Benchmark for CaFeO2Cl (C2/m)

### Volume
| source | value | notes |
|---|---|---|
| expt. | 16.21 Å³/atom | diffraction |
| r²SCAN+U | 16.27 Å³/atom | calculated |
| GGA-PBE | 16.52 Å³/atom | calculated |
| r²SCAN | 16.16 Å³/atom | calculated |
| GGA-PBEsol | 15.6 Å³/atom | calculated |
| CHGNet 0.3.0 (machine-learned potential) | 16.91 Å³/atom | calculated |